Relaxed structures from a DFT study of P on O's site in ZrO2 (P21/c)

They can include metastable forms and reference structures, such as a clean host or a free molecule. Learned potentials proposed many of the starting structures, and made any amorphous part.

A periodic cell (O47PZr24, charge +7), relaxed in r2SCAN with forces of up to 0.33 eV/Å left:
72
Lattice="6.0144 -5.2253 -5.2696 6.0144 5.2253 -5.2696 3.4302 0 10.5104" pbc="T T T"
O 8.59 1.091 -7.165
Zr 10.122 -0.023 -6.839
Zr 7.395 -2.729 -6.411
Zr 7.286 2.48 -6.34
O 9.239 -1.644 -6.005
O 11.827 -1.088 -5.289
O 6.284 -1.243 -5.195
O 11.125 1.373 -5.228
O 6.202 3.982 -5.13
O 8.084 -3.423 -4.404
O 8.122 1.746 -4.434
Zr 9.747 -2.42 -4.142
Zr 9.774 2.898 -4.117
Zr 6.924 0.216 -3.809
Zr 11.941 0.252 -3.531
O 8.64 -0.893 -3.405
O 5.331 1.413 -2.785
O 5.533 -3.861 -2.737
O 5.745 -1.266 -2.582
O 10.987 -1.296 -2.602
O 10.403 1.37 -2.628
O 6.174 4.09 -2.299
O 12.968 1.213 -2.112
O 2.532 0.988 -1.863
O 7.61 0.683 -1.793
Zr 4.109 -0.216 -1.553
Zr 14.551 -0.109 -1.616
Zr 9.392 -0.226 -1.504
Zr 6.371 -2.569 -1.169
Zr 6.403 2 -1.117
O 7.546 -4.526 -1.024
P 6.946 4.535 -1.007
O 8.1 3.528 -0.871
O 8.204 -1.898 -0.739
O 2.964 -1.61 -0.661
O 4.863 1.257 -0.078
O 10.051 1.315 -0.074
O 5.386 -1.248 0.074
O 10.597 -1.213 0.062
O 12.527 1.625 0.652
O 7.289 1.675 0.75
Zr 9.19 -2.306 1.113
Zr 8.974 2.822 1.184
Zr 0.876 0.252 1.315
Zr 6.135 0.182 1.533
Zr 11.234 0.302 1.47
O 7.767 4.474 1.714
O 7.791 -1.013 1.83
O 13.082 -0.833 1.878
O 2.618 -0.702 1.969
O 9.676 -3.799 2.458
O 4.521 1.367 2.527
O 9.667 1.387 2.514
O 5.014 -1.326 2.72
O 10.229 -1.256 2.698
O 10.062 3.952 2.745
O 6.866 0.929 3.367
Zr 8.556 -0.198 3.714
Zr 3.68 -0.117 3.699
Zr 5.696 2.428 4.099
Zr 5.628 -2.779 4.197
O 7.319 3.622 4.391
O 7.291 -1.58 4.529
O 9.26 -3.885 5.038
O 4.096 1.325 5.129
O 9.204 1.307 5.114
O 4.448 -1.261 5.345
O 6.392 1.726 5.981
Zr 8.109 -2.342 6.295
Zr 8.025 2.796 6.259
Zr 5.185 0.224 6.769
O 6.801 -0.976 7.144

A periodic cell (O95PZr48, charge +7), relaxed in r2SCAN:
144
Lattice="-4.2916 10.4506 -5.2504 -4.2916 -10.4506 -5.2504 -6.8758 0 10.5295" pbc="T T T"
Zr -7.688 0.217 -9.185
O -9.07 1.318 -7.953
O -8.4 -1.18 -7.522
O -6.906 -4.465 -7.043
Zr -10.503 -0.109 -6.791
Zr -8.24 2.605 -6.381
Zr -8.195 -3.27 -6.301
O -7.039 0.648 -6.277
P -7.632 -0.737 -6.242
O -6.483 -1.733 -6.095
O -6.418 3.286 -5.966
O -4.53 -9.183 -5.404
O -4.486 1.29 -5.357
O -4.536 6.468 -5.368
O -4.565 -3.939 -5.337
O -8.744 -1.132 -5.244
O -9.448 1.29 -5.184
O -7.382 6.889 -4.462
O -7.357 -3.556 -4.427
Zr -5.717 7.936 -4.259
Zr -5.643 -7.616 -4.172
Zr -5.602 -2.446 -4.066
Zr -5.426 2.881 -4.1
Zr -10.942 -2.501 -4.037
Zr -3.322 5.432 -3.756
Zr -3.382 -5.01 -3.727
Zr -3.348 0.208 -3.726
Zr -8.589 5.415 -3.686
Zr -8.585 -5.082 -3.642
O -6.799 -0.792 -3.51
O -6.861 -6.148 -3.402
Zr -8.659 0.164 -3.445
O -6.884 4.152 -3.404
O -11.998 -0.926 -3.333
O -4.942 1.366 -2.753
O -10.136 -3.879 -2.664
O -4.988 -3.887 -2.714
O -4.968 6.585 -2.739
O -10.178 1.348 -2.612
O -4.547 -6.543 -2.531
O -4.513 -1.357 -2.514
O -9.635 -1.335 -2.532
O -9.647 3.888 -2.489
O -4.458 3.91 -2.516
O -7.662 1.115 -1.996
O -2.684 -4.436 -1.77
O -7.815 -4.346 -1.778
O -2.652 0.841 -1.813
O -7.75 6.134 -1.84
O -12.979 0.865 -1.74
Zr -6.136 -5.429 -1.496
Zr -6.019 -0.196 -1.529
Zr -6.147 4.901 -1.524
Zr -11.288 -0.203 -1.432
Zr -3.864 -2.867 -1.11
Zr -3.792 2.389 -1.079
Zr -8.978 7.613 -1.095
Zr -8.981 -2.826 -1.03
Zr -9.028 2.433 -1.039
O -7.221 -7.012 -0.775
O -2.12 -1.792 -0.84
O -7.275 -1.648 -0.827
O -2.069 3.475 -0.799
O -12.476 -1.679 -0.675
O -7.319 3.543 -0.712
O -7.061 8.725 -0.697
O -5.426 -3.977 -0.087
O -5.371 1.248 -0.106
O -10.526 6.491 -0.095
O -10.576 -3.927 -0.041
O -10.55 1.27 -0.04
O -5.465 6.411 -0.037
O -10.043 -6.488 0.146
O -4.909 -6.508 0.118
O -10.084 -1.268 0.129
O -4.89 -1.29 0.113
O -4.921 3.912 0.125
O -10.073 3.946 0.152
O -8.18 -8.788 0.825
O -8.203 -3.479 0.824
O -8.153 1.658 0.755
O -3.014 1.668 0.807
O -13.403 -3.43 0.909
O -13.383 1.746 0.912
O -8.265 6.937 0.851
Zr -6.469 -2.4 1.115
Zr -11.635 2.829 1.128
Zr -6.494 2.828 1.142
Zr -6.541 -7.623 1.162
Zr -11.651 -2.387 1.159
Zr -9.318 0.199 1.511
Zr -4.273 0.208 1.495
Zr -9.408 -4.991 1.552
Zr -9.438 5.39 1.584
O -7.678 -6.096 1.835
O -7.617 -0.888 1.844
O -2.358 -0.891 1.893
O -12.865 4.299 1.89
O -7.703 4.317 1.886
O -12.818 -0.748 1.999
O -5.817 -3.871 2.547
O -5.79 1.332 2.523
O -10.989 -3.875 2.575
O -10.932 1.331 2.554
O -11.019 6.513 2.556
O -10.469 -6.578 2.765
O -10.409 -1.366 2.758
O -5.261 -1.343 2.761
O -10.515 3.859 2.774
O -5.363 3.886 2.778
O -10.51 9.072 2.772
O -3.49 0.935 3.419
O -8.656 -4.373 3.472
O -8.631 0.857 3.456
O -8.653 6.121 3.486
Zr -11.736 -0.156 3.708
Zr -12.097 4.989 3.739
Zr -11.991 -5.473 3.766
Zr -6.931 -5.438 3.761
Zr -6.891 -0.236 3.761
Zr -6.931 5.025 3.786
Zr -9.831 -8.029 4.161
Zr -9.79 -2.868 4.203
Zr -9.743 2.411 4.174
Zr -4.734 2.43 4.199
Zr -9.849 7.605 4.179
O -8.096 -6.974 4.485
O -8.085 -1.748 4.476
O -8.078 3.492 4.488
O -6.249 1.266 5.165
O -10.913 -6.496 5.397
O -10.987 -1.288 5.367
O -5.733 -1.285 5.383
O -10.917 3.968 5.388
O -10.982 9.157 5.421
O -9.077 -3.507 6.114
O -9.078 1.754 6.111
Zr -7.327 -2.42 6.379
Zr -7.33 2.816 6.398
Zr -5.136 0.199 6.813
O -8.531 -0.89 7.075
O -8.496 4.361 7.084
O -6.69 1.326 7.786
Zr -7.804 -0.233 8.974

A periodic cell (O47PZr24, charge +7), relaxed in r2SCAN with forces of up to 0.34 eV/Å left:
72
Lattice="6.0144 -5.2253 -5.2696 6.0144 5.2253 -5.2696 3.4302 0 10.5104" pbc="T T T"
O 8.546 0.9 -7.115
Zr 10.202 -0.259 -6.914
Zr 7.353 2.378 -6.342
O 9.105 -1.794 -6.116
O 11.585 -1.198 -5.355
O 10.825 1.248 -5.372
O 6.267 -1.317 -5.177
O 6.193 3.898 -5.191
Zr 10.148 -2.193 -4.408
O 7.984 1.884 -4.238
Zr 9.839 2.623 -4.188
O 8.094 -3.39 -4.025
Zr 12.236 0.197 -3.797
O 8.837 -0.752 -3.656
Zr 6.946 0.12 -3.744
O 5.369 -3.938 -2.729
O 11.138 -1.393 -2.655
O 5.378 1.28 -2.718
O 10.6 1.271 -2.728
P 8.586 -3.453 -2.561
O 5.808 -1.388 -2.556
O 5.86 3.836 -2.62
O 7.845 -4.692 -2.003
O 12.966 0.901 -1.964
Zr 9.525 -0.19 -1.679
O 7.658 0.58 -1.717
O 2.496 0.874 -1.707
O 8.312 -2.294 -1.611
Zr 4.213 -0.19 -1.503
Zr 6.585 2.281 -1.187
Zr 6.201 -2.78 -1.071
Zr 11.741 2.268 -1.098
O 8.362 3.293 -0.967
O 2.964 -1.612 -0.552
O 10.124 1.188 -0.138
O 4.921 1.266 -0.066
O 10.365 -1.375 -0.011
O 5.389 -1.332 0.054
O 7.283 -3.472 0.57
O 12.487 1.59 0.715
O 7.216 1.75 0.793
Zr 9.032 -2.545 1.145
Zr 8.999 2.683 1.123
Zr 0.606 0.079 1.417
Zr 6.163 0.128 1.448
Zr 11.191 0.159 1.48
O 7.805 -0.941 1.657
O 7.928 4.364 1.684
O 12.929 -0.942 1.757
O 9.662 -3.901 2.547
O 9.612 1.26 2.5
O 4.726 -1.321 2.585
O 4.085 1.451 2.612
O 10.094 -1.379 2.707
O 10.135 3.806 2.764
O 6.604 0.76 3.362
Zr 8.518 -0.216 3.704
Zr 8.573 4.939 3.678
Zr 3.639 -0.477 4.046
Zr 10.737 -2.771 4.092
Zr 5.685 2.405 4.212
O 7.339 -1.722 4.438
O 7.365 3.423 4.398
O 9.275 -3.989 5.149
O 9.217 1.207 5.121
O 4.058 1.155 5.224
O 4.668 -1.422 5.469
O 6.373 1.679 6.079
Zr 8.081 -2.384 6.324
Zr 8.107 2.694 6.353
Zr 5.228 0.15 6.883
O 6.89 -0.969 7.184

A periodic cell (O95PZr48, charge +7), relaxed in r2SCAN:
144
Lattice="-4.2916 10.4506 -5.2504 -4.2916 -10.4506 -5.2504 -6.8758 0 10.5295" pbc="T T T"
Zr -8.04 0.141 -9.039
O -8.74 -1.336 -7.786
O -6.789 0.591 -7.217
O -6.958 -4.386 -7.045
Zr -10.431 -0.265 -6.755
O -6.35 2.975 -6.802
Zr -8.126 -2.854 -6.333
Zr -8.463 2.464 -6.221
O -6.312 -1.805 -6.112
O -4.445 6.496 -5.377
O -4.471 -9.169 -5.341
O -4.521 -3.989 -5.34
O -9.782 1.219 -5.309
O -4.526 1.205 -5.275
O -9.188 -1.277 -5.157
O -4.276 3.917 -5.232
O -7.343 1.756 -4.612
O -7.376 -3.463 -4.42
O -7.384 6.967 -4.427
Zr -5.674 -7.557 -4.16
Zr -5.682 7.982 -4.172
Zr -5.63 -2.483 -4.08
Zr -10.753 -2.375 -4.122
Zr -5.595 2.747 -4.044
Zr -3.362 -5.057 -3.73
Zr -8.571 -5.01 -3.739
Zr -8.515 0.178 -3.719
Zr -8.529 5.427 -3.708
Zr -3.395 5.442 -3.715
Zr -3.332 0.216 -3.642
O -6.806 -6.038 -3.473
O -6.745 -0.848 -3.501
O -6.795 4.314 -3.547
O -12.001 -0.905 -3.322
O -4.979 -9.115 -2.69
O -10.111 -3.86 -2.724
O -4.922 -3.903 -2.711
O -10.104 1.335 -2.696
O -4.939 1.361 -2.678
O -4.969 6.572 -2.741
O -4.523 -6.584 -2.513
O -4.464 -1.355 -2.488
O -9.61 -1.313 -2.529
O -9.621 3.87 -2.541
O -4.459 3.884 -2.534
O -7.723 0.89 -1.875
O -7.808 -4.36 -1.803
O -2.628 0.846 -1.764
O -7.788 6.081 -1.816
O -2.643 -4.545 -1.731
O -12.955 0.936 -1.702
Zr -6.116 -5.416 -1.525
Zr -11.217 -0.17 -1.499
Zr -6.009 -0.231 -1.511
Zr -6.044 5.022 -1.535
Zr -8.881 2.394 -1.161
Zr -3.816 -2.859 -1.101
Zr -8.924 -2.791 -1.129
Zr -3.812 2.415 -1.06
Zr -8.975 7.638 -1.099
O -2.05 -1.843 -0.891
O -7.179 3.457 -0.867
O -7.198 -7.034 -0.827
O -7.201 -1.744 -0.84
O -2.046 3.471 -0.833
O -7.251 8.704 -0.791
O -12.516 -1.483 -0.489
O -5.402 -3.988 -0.094
O -10.541 -3.933 -0.103
O -5.377 1.25 -0.083
O -10.535 6.542 -0.093
O -5.4 6.491 -0.114
O -10.561 1.325 -0.028
O -9.901 4.087 0.019
O -10.051 -6.466 0.105
O -4.941 -6.516 0.127
O -10.032 -1.265 0.067
O -4.877 -1.3 0.121
O -4.895 3.956 0.101
O -8.231 -3.445 0.828
O -8.215 1.757 0.793
O -3.058 1.758 0.847
O -8.194 7.02 0.819
O -8.286 -8.698 0.871
Zr -11.362 3.076 0.888
O -13.383 -3.35 0.969
Zr -11.519 -2.552 1.032
Zr -6.453 -2.416 1.089
Zr -6.462 2.828 1.097
Zr -6.573 -7.651 1.172
O -13.429 1.886 1.306
Zr -9.355 -5.01 1.521
Zr -9.301 0.173 1.457
Zr -4.26 0.211 1.528
Zr -9.294 5.535 1.553
O -12.669 4.461 1.69
O -7.647 -6.065 1.802
O -7.657 -0.847 1.779
O -2.461 -0.848 1.776
O -7.627 4.386 1.814
O -5.814 -3.876 2.519
O -5.862 1.345 2.528
O -10.916 -3.891 2.556
O -10.765 -1.259 2.61
O -10.94 6.585 2.555
O -10.487 -6.564 2.729
O -11.437 1.524 2.663
O -10.378 3.884 2.69
O -5.317 3.877 2.733
O -5.38 -1.333 2.753
P -12.94 1.841 2.764
O -10.473 9.103 2.778
O -8.916 0.83 3.406
O -8.613 -4.387 3.464
O -3.535 0.835 3.463
O -8.576 6.203 3.493
Zr -11.964 5.119 3.628
Zr -12.088 -5.415 3.74
Zr -6.84 -5.366 3.676
Zr -6.932 -0.194 3.745
Zr -6.866 5.011 3.71
Zr -9.871 -7.967 4.086
Zr -11.853 -0.424 4.077
Zr -9.761 -2.934 4.215
Zr -4.692 2.39 4.151
Zr -9.79 7.677 4.219
Zr -9.78 2.477 4.259
O -8.056 -6.964 4.422
O -8.131 -1.722 4.423
O -8.097 3.508 4.446
O -6.315 1.287 5.144
O -10.878 -6.516 5.385
O -5.79 -1.23 5.364
O -10.997 9.181 5.38
O -10.817 -1.368 5.489
O -9.06 -3.496 6.106
O -9.106 1.817 6.133
Zr -7.319 -2.385 6.354
Zr -7.322 2.848 6.37
Zr -5.135 0.208 6.82
O -8.516 4.416 7.032
O -8.476 -0.827 7.06
O -6.69 1.364 7.801
Zr -7.79 -0.239 8.976

A periodic cell (O47PZr24, charge +7), relaxed in HSE06 with forces of up to 0.16 eV/Å left:
72
Lattice="6.0144 -5.2253 -5.2696 6.0144 5.2253 -5.2696 3.4302 0 10.5104" pbc="T T T"
O 8.58 0.889 -7.133
Zr 10.132 -0.366 -6.758
Zr 7.36 2.384 -6.441
O 9.057 -1.821 -5.979
O 10.813 1.194 -5.325
O 11.455 -1.307 -5.202
O 6.243 -1.229 -5.242
O 6.176 3.886 -5.231
O 8.044 1.765 -4.442
Zr 10.082 -2.475 -4.22
Zr 9.694 2.85 -4.107
O 8.014 -3.308 -4.048
Zr 6.784 0.36 -3.85
Zr 12.09 0.115 -3.697
O 8.406 -1.109 -3.46
P 7.492 -2.336 -2.914
O 5.332 1.344 -2.757
O 10.447 1.279 -2.751
O 6.135 -1.481 -2.714
O 10.905 -1.347 -2.605
O 5.802 3.956 -2.571
O 6.317 -3.745 -2.504
O 7.673 0.795 -1.862
O 12.854 0.881 -1.901
Zr 14.53 -0.269 -1.571
Zr 9.446 -0.113 -1.573
O 2.456 0.856 -1.649
O 8.17 -2.39 -1.5
Zr 4.119 -0.135 -1.481
Zr 6.577 2.396 -1.141
O 8.244 3.576 -0.844
O 3.032 -1.721 -0.739
Zr 6.227 -2.813 -0.649
O 10.11 1.248 -0.157
O 4.955 1.286 -0.115
O 10.331 -1.317 0.012
O 5.303 -1.232 0.121
O 7.282 1.724 0.726
O 12.465 1.659 0.737
O 7.311 -3.609 0.758
Zr 8.988 2.814 1.075
Zr 9.067 -2.518 1.165
Zr 0.848 -0.041 1.412
Zr 6.146 0.224 1.513
Zr 11.208 0.189 1.477
O 7.792 -0.975 1.648
O 12.881 -0.945 1.867
O 2.619 -0.745 1.91
O 7.765 4.259 1.857
O 9.67 1.3 2.449
O 9.676 -3.915 2.531
O 4.516 1.301 2.518
O 4.962 -1.409 2.733
O 10.117 -1.388 2.686
O 10.121 3.858 2.701
O 6.838 0.874 3.376
Zr 8.556 -0.175 3.635
Zr 3.607 -0.301 3.785
Zr 5.642 -2.894 4.11
Zr 10.695 -2.771 4.112
Zr 5.606 2.369 4.153
O 7.343 -1.716 4.394
O 7.228 3.539 4.484
O 9.169 1.29 5.062
O 9.268 -3.967 5.192
O 4.045 1.196 5.167
O 4.61 -1.32 5.37
Zr 8.018 -2.356 6.144
O 6.326 1.695 6.063
Zr 8.003 2.802 6.308
Zr 5.214 0.143 6.803
O 7.035 -0.866 7.147

A periodic cell (O47PZr24, charge +6, net moment 1 μB), relaxed in HSE06 with forces of up to 0.19 eV/Å left:
72
Lattice="6.0144 -5.2253 -5.2696 6.0144 5.2253 -5.2696 3.4302 0 10.5104" pbc="T T T"
O 8.656 1.084 -7.172
Zr 10.225 -0.123 -6.851
Zr 7.409 -2.764 -6.444
Zr 7.36 2.455 -6.345
O 9.165 -1.649 -5.997
O 11.727 -1.175 -5.332
O 10.925 1.352 -5.315
O 6.24 -1.263 -5.201
O 6.177 3.969 -5.171
O 8.162 -3.597 -4.558
O 8.133 1.744 -4.443
Zr 9.763 -2.45 -4.177
Zr 9.905 2.673 -4.225
Zr 6.752 -4.914 -4.024
Zr 6.933 0.197 -3.79
Zr 12.044 0.129 -3.6
O 8.589 -0.993 -3.399
O 5.433 -3.827 -2.856
O 5.371 1.367 -2.776
O 10.508 1.264 -2.695
O 10.956 -1.372 -2.605
O 5.77 -1.289 -2.564
O 6.147 4.01 -2.421
O 13.01 1.149 -2.149
O 7.72 0.829 -1.883
O 2.611 1.021 -1.937
Zr 14.553 -0.203 -1.629
Zr 9.388 -0.268 -1.54
Zr 4.173 -0.223 -1.511
Zr 6.405 -2.702 -1.201
Zr 6.468 2.161 -1.159
P 6.915 4.902 -1.065
O 8.044 3.756 -0.86
O 8.19 -1.906 -0.766
O 2.896 -1.421 -0.415
O 4.943 1.249 -0.115
O 10.095 1.283 -0.134
O 5.446 -1.344 0.036
O 7.357 -4.452 0.092
O 10.544 -1.251 0.084
O 12.52 1.6 0.589
O 7.353 1.605 0.652
Zr 9.125 -2.353 1.098
Zr 8.995 2.773 1.158
Zr 6.133 0.19 1.474
Zr 11.266 0.263 1.47
O 7.728 -1.081 1.845
O 13.021 -0.914 1.884
O 7.69 4.133 1.947
O 9.704 -3.864 2.418
O 4.522 1.297 2.493
O 9.705 1.348 2.478
O 4.739 -1.351 2.632
O 10.166 -1.294 2.688
O 10.1 3.916 2.746
O 1.825 0.511 3.074
O 6.902 0.954 3.269
Zr 8.557 -0.213 3.693
Zr 3.684 -0.08 3.826
Zr 5.639 -2.849 4.139
Zr 5.746 2.423 4.086
O 7.216 -1.537 4.531
O 7.267 3.655 4.515
O 9.224 -3.874 4.996
O 4.204 1.329 5.133
O 9.267 1.299 5.077
O 4.471 -1.29 5.358
O 6.515 1.604 5.913
Zr 8.063 -2.318 6.277
Zr 8.064 2.777 6.287
Zr 5.252 0.212 6.794
O 6.783 -1.07 7.267

A periodic cell (O47PZr24, charge +7), relaxed in DD-RSH-CAM with forces of up to 0.23 eV/Å left:
72
Lattice="6.0144 -5.2253 -5.2696 6.0144 5.2253 -5.2696 3.4302 0 10.5104" pbc="T T T"
O 8.596 0.907 -7.158
Zr 10.123 -0.374 -6.754
Zr 7.366 2.385 -6.441
O 9.042 -1.814 -5.958
O 6.228 -1.227 -5.254
O 10.815 1.186 -5.323
O 11.444 -1.311 -5.196
O 6.158 3.889 -5.217
O 8.073 1.746 -4.475
Zr 10.077 -2.475 -4.213
Zr 9.693 2.857 -4.108
O 8.016 -3.307 -4.019
Zr 6.799 0.364 -3.853
Zr 12.094 0.109 -3.694
O 8.402 -1.111 -3.448
P 7.5 -2.325 -2.913
O 5.348 1.34 -2.761
O 10.468 1.275 -2.751
O 6.15 -1.493 -2.741
O 10.895 -1.346 -2.6
O 5.785 3.964 -2.564
O 6.311 -3.753 -2.499
O 7.694 0.829 -1.888
O 12.872 0.895 -1.92
O 2.473 0.886 -1.683
Zr 14.527 -0.272 -1.565
Zr 9.454 -0.098 -1.573
O 8.149 -2.381 -1.507
Zr 4.107 -0.126 -1.478
Zr 6.574 2.394 -1.134
O 8.228 3.586 -0.816
Zr 6.22 -2.83 -0.655
O 3.007 -1.683 -0.709
O 10.132 1.249 -0.163
O 4.955 1.285 -0.113
O 10.311 -1.324 0.015
O 5.298 -1.241 0.116
O 7.315 -3.622 0.737
O 12.487 1.638 0.711
O 7.295 1.699 0.701
Zr 8.982 2.815 1.078
Zr 9.059 -2.518 1.168
Zr 0.844 -0.039 1.425
Zr 6.148 0.224 1.512
Zr 11.219 0.193 1.474
O 7.778 -0.986 1.669
O 12.85 -0.987 1.893
O 2.6 -0.766 1.939
O 7.752 4.236 1.88
O 9.684 1.297 2.439
O 9.687 -3.916 2.519
O 4.531 1.3 2.518
O 4.943 -1.409 2.741
O 10.1 -1.385 2.685
O 10.109 3.862 2.713
O 6.857 0.901 3.345
Zr 8.556 -0.17 3.632
Zr 3.603 -0.307 3.794
Zr 5.652 -2.895 4.107
Zr 10.693 -2.761 4.098
Zr 5.611 2.363 4.154
O 7.323 -1.689 4.415
O 7.215 3.557 4.508
O 9.195 1.292 5.052
O 9.292 -3.957 5.183
O 4.058 1.198 5.161
O 4.593 -1.319 5.379
O 6.35 1.66 6.029
Zr 8.019 -2.348 6.138
Zr 8 2.798 6.309
Zr 5.214 0.144 6.8
O 7.027 -0.888 7.174

A periodic cell (O47PZr24, charge +6, net moment 1 μB), relaxed in DD-RSH-CAM with forces of up to 0.23 eV/Å left:
72
Lattice="6.0144 -5.2253 -5.2696 6.0144 5.2253 -5.2696 3.4302 0 10.5104" pbc="T T T"
O 8.653 1.078 -7.186
Zr 10.228 -0.121 -6.844
Zr 7.409 -2.761 -6.441
Zr 7.365 2.445 -6.35
O 9.158 -1.641 -5.978
O 11.715 -1.174 -5.341
O 10.919 1.362 -5.33
O 6.225 -1.258 -5.187
O 6.178 3.976 -5.159
O 8.163 -3.606 -4.564
O 8.143 1.721 -4.466
Zr 9.747 -2.456 -4.174
Zr 9.91 2.654 -4.231
Zr 6.738 -4.901 -4.016
Zr 6.935 0.202 -3.784
Zr 12.058 0.102 -3.603
O 8.572 -1.015 -3.371
O 5.442 -3.807 -2.862
O 5.393 1.387 -2.783
O 10.52 1.242 -2.706
O 10.949 -1.384 -2.609
O 5.753 -1.273 -2.544
O 6.147 4.03 -2.401
O 12.998 1.115 -2.132
O 7.734 0.848 -1.895
O 2.603 1.023 -1.939
Zr 14.558 -0.208 -1.622
Zr 9.387 -0.264 -1.547
Zr 4.157 -0.217 -1.507
Zr 6.395 -2.677 -1.188
Zr 6.471 2.162 -1.154
P 6.91 4.895 -1.076
O 8.022 3.761 -0.854
O 8.179 -1.897 -0.741
O 2.917 -1.459 -0.445
O 4.951 1.247 -0.12
O 10.111 1.291 -0.141
O 7.325 -4.472 0.068
O 5.443 -1.342 0.054
O 10.542 -1.238 0.086
O 7.355 1.601 0.648
O 12.518 1.615 0.594
Zr 9.141 -2.331 1.1
Zr 9.002 2.767 1.158
Zr 6.142 0.191 1.477
Zr 11.281 0.272 1.476
O 7.741 -1.066 1.855
O 13.04 -0.91 1.89
O 7.7 4.133 1.95
O 9.707 -3.855 2.412
O 4.532 1.283 2.49
O 9.716 1.353 2.471
O 4.722 -1.369 2.644
O 10.166 -1.29 2.7
O 10.099 3.918 2.749
O 1.826 0.486 3.075
O 6.906 0.956 3.266
Zr 8.552 -0.215 3.697
Zr 3.68 -0.085 3.826
Zr 5.645 -2.858 4.131
Zr 5.746 2.413 4.082
O 7.221 -1.549 4.521
O 7.275 3.642 4.511
O 9.236 -3.873 4.989
O 4.205 1.33 5.124
O 9.271 1.302 5.073
O 4.455 -1.284 5.362
O 6.507 1.612 5.909
Zr 8.053 -2.305 6.284
Zr 8.061 2.774 6.276
Zr 5.242 0.219 6.789
O 6.791 -1.037 7.248

A periodic cell (O47PZr24, charge +7), relaxed in r2SCAN with forces of up to 0.87 eV/Å left:
72
Lattice="6.0144 -5.2253 -5.2696 6.0144 5.2253 -5.2696 3.4302 0 10.5104" pbc="T T T"
O 8.567 0.871 -7.114
Zr 10.158 -0.349 -6.772
Zr 7.355 2.383 -6.444
O 9.075 -1.826 -6.003
O 10.803 1.198 -5.315
O 11.476 -1.294 -5.213
O 6.258 -1.222 -5.247
O 6.188 3.881 -5.241
O 8.021 1.787 -4.408
Zr 10.091 -2.459 -4.23
Zr 9.701 2.852 -4.104
O 8.007 -3.299 -4.049
Zr 6.777 0.354 -3.852
Zr 12.085 0.123 -3.695
O 8.431 -1.099 -3.458
P 7.505 -2.337 -2.908
O 6.142 -1.506 -2.728
O 5.313 1.329 -2.75
O 10.428 1.286 -2.744
O 10.921 -1.345 -2.602
O 5.817 3.92 -2.581
O 6.284 -3.793 -2.489
O 12.844 0.873 -1.88
O 7.635 0.742 -1.828
Zr 14.537 -0.261 -1.566
Zr 9.436 -0.123 -1.563
O 2.436 0.827 -1.622
O 8.186 -2.408 -1.501
Zr 4.127 -0.139 -1.478
Zr 6.571 2.391 -1.151
O 8.251 3.563 -0.874
O 3.052 -1.754 -0.76
Zr 6.224 -2.813 -0.652
O 4.95 1.286 -0.117
O 10.09 1.252 -0.148
O 10.344 -1.317 0.011
O 5.308 -1.219 0.113
O 7.265 1.748 0.748
O 7.314 -3.605 0.761
O 12.446 1.672 0.755
Zr 8.992 2.814 1.074
Zr 9.068 -2.518 1.164
Zr 0.853 -0.039 1.405
Zr 6.136 0.223 1.509
Zr 11.199 0.187 1.476
O 7.803 -0.96 1.626
O 12.907 -0.913 1.842
O 7.78 4.287 1.835
O 2.646 -0.713 1.882
O 9.667 -3.915 2.546
O 4.497 1.316 2.516
O 9.653 1.301 2.455
O 4.972 -1.395 2.722
O 10.134 -1.389 2.678
O 10.13 3.857 2.696
O 6.816 0.855 3.398
Zr 8.555 -0.179 3.637
Zr 3.6 -0.282 3.78
Zr 5.629 -2.883 4.107
Zr 10.702 -2.771 4.116
Zr 5.602 2.375 4.153
O 7.357 -1.739 4.379
O 7.237 3.531 4.466
O 9.148 1.294 5.065
O 9.26 -3.969 5.201
O 4.033 1.198 5.178
O 4.621 -1.315 5.363
O 6.308 1.721 6.09
Zr 8.024 -2.368 6.155
Zr 8.013 2.798 6.31
Zr 5.212 0.141 6.807
O 7.05 -0.853 7.131
